DFT results

formula	space group	system	experiment	functional	volume [Å³ per atom]
monoclinic BiSbGeO$_5$	Cm, No. 8	-	-	r²SCAN	14.6
Ge2C3	Imma	-	-	PET-OMAD-S (machine-learned potential)	11.7
Pb3Ge3Si2	Pmm2	-	-	PBEsol	28.3
cubic titanium disulphide	Fd-3m, No. 227	(110) in-plane biaxial strain of -1.5%	unstrained TiS2 (C2/m): volume 39.12 Å³/atom (diffraction)	OFR2	18.7
A15 RhNb$_3$	-	(001) in-plane biaxial strain of -0.75%	unstrained RhNb3 (Pm-3n): volume 16.73 Å³/atom (diffraction)	HSE06	16.6
monoclinic Zn$_6$Ti$_3$Si$_2$Ge	C2/m, No. 12	-	-	HSE12+SOC	14.4
In3Al3P2Sb4	P3m1	-	-	B1WC	28.3
monoclinic Ga$_2$In$_2$TeS$_5$	Cm, No. 8	-	-	rVV10	25.0
tetragonal Sr$_2$SbBr	P4/mmm, No. 123	-	-	AM05	35.2
orthorhombic Sn$_2$CuAu$_2$Ni	Immm, No. 71	at a pressure of 4 GPa	-	r²SCAN	17.1
SrCaPt3Zn	R3m	at 10 GPa	-	WC	17.5
tetragonal Pd$_5$PtAs	P4/mmm, No. 123	-	-	SCAN	15.4
orthorhombic InGa$_3$As$_2$Sb$_2$	Pmm2, No. 25	-	-	PET-OMAD-S (machine-learned potential)	26.9
trigonal Nb$_2$Li$_2$Se$_3$Te	P3m1, No. 156	-	-	MACE-MPA-0 (machine-learned potential)	19.3
cubic TiLi$_3$NaS$_4$	P-43m, No. 215	-	-	r²SCAN	22.9
trigonal Bi$_2$Zn$_2$Sr	P-3m1, No. 164	-	-	PBEsol	28.4
Ca2CuNi2	Immm	-	-	PET-OMat-S (machine-learned potential)	18.5
monoclinic BiAuO$_2$	P2$_1$/m, No. 11	-	-	LDA	16.6
hexagonal GaInTi$_6$	P-6m2, No. 187	-	-	HSE06	17.0
tetragonal Al$_2$Cu$_4$TiSc	P4/mmm, No. 123	-	-	optB88-vdW	14.2
monoclinic KHBrI	Pm, No. 6	-	-	PET-MAD-S 1.6 (machine-learned potential)	38.0
lonsdaleite elemental silicon	-	(11-20) in-plane biaxial strain of -2%	unstrained Si (Fd-3m): volume 20.02 Å³/atom (298 K, diffraction)	spline MEAM (force field)	19.5
cubic argon	Pm-3n, No. 223	-	-	LDA	30.2
cubic hafnium monosilicide	Fm-3m, No. 225	-	HfSi (Pnma): volume 16.97 Å³/atom (diffraction)	r²SCAN+SOC	19.0